Calculated properties

ZrSiC2 (R3m, no. 160), substitutional hafnium on the zirconium site (Hf_Zr), 1 in every 7 substituted by GGA-PBE (remark: doubtful: it includes the strain energy of another functional's geometry) => substitutional energy -0.19 eV
C49-TiSi2, (001) facet, 8.9 Å thick film by GGA-PBE => vacuum work function 4.31 eV [lab value: TiSi2 (Fddd): work function 4 eV (approximate mid-value of reported values)]
Mo3W (R-3m, no. 166), (0001) facet, 4.6 Å thick film by EAM (force field) => specific surface energy 2.94 J m-2
Al2NP (P3m1, no. 156), (11-20) facet, 7.0 Å thick film by GGA-PBE => specific surface energy 0.35 J m-2
PdAsP (Cc, no. 9) by LDA => mean separation ⟨d⟩ between arsenic and its 4 closest neighbors 2.373 Å, mean separation ⟨d⟩ between phosphorus and its 4 closest neighbors 2.316 Å
purple plague (Al2Au) (Fm-3m, no. 225) by EAM (force field) => average volume per atom 19.9 Å³/atom [lab value: volume 18.00 Å³/atom (diffraction)]
B2 CoFe (Pm-3m) by LDA => density of electronic states g(E) within roughly 0.2 eV on either side of the Fermi level 0.922 states/eV per atom, ⟨vF⟩ 3.464 10⁵ m/s, DOS spin polarization near EF -66.28 %, maximum site-projected spin moment 2.632 μ_B [lab value: ordered moment 2.9 μB (for Fe, ordered alloy, neutron diffraction and magnetometer)]
rutile TiO2 (P42/mnm, no. 136), (100) facet, 9.2 Å thick film by PBE+U => ionization energy 7.66 eV [lab value: TiO2 (P42/mnm): ionisation energy 7.36 eV (single crystal, (001) face, photoelectron spectroscopy)]
SnSi2Ge3 (Imm2) by GLLB-SC => electron band mass 0.28 m_e
HfSi4C5 (I-4, no. 82), (100) facet, 10.6 Å thick film by GGA-PBE => ionization energy 5.09 eV
FeMoP (Pnma, no. 62), (100) facet, 11.8 Å thick film by GGA-PBE (remark: doubtful) => specific surface energy 2.98 J m-2
fcc Au, (111) facet, 16.8 Å thick film by GGA-PBE => vacuum work function 5.10 eV [lab value: work function 5.5 eV ((111) face, two-photon photoemission)]